- NiAs-type TiSe (#194): r²SCAN atomic volume 18 Å³/atom; vs experiment: volume = 17.06 Å³/atom (diffraction)
- hexagonal ScI3 (#194): r2SCAN+D4 atomic volume 46 Å³/atom
- tetragonal IrBaSi3 (#107): r²SCAN atomic volume 19 Å³/atom
- rhombohedral NiTe (#166): r2SCAN+rVV10 atomic volume 21 Å³/atom; vs experiment: NiTe (P63/mmc): volume = 18.15 Å³/atom (diffraction)
- BiSI (P3m1): HSE06+D3 atomic volume 31 Å³/atom; vs experiment: BiSI (Pnma): volume = 29.62 Å³/atom (diffraction)
- rhombohedral Th2YbLa2 (#166): r²SCAN atomic volume 35 Å³/atom
- hexagonal Al4Y3C5 (#194): r²SCAN atomic volume 14 Å³/atom
- orthorhombic Bi2RbF7 (#59): r²SCAN atomic volume 18 Å³/atom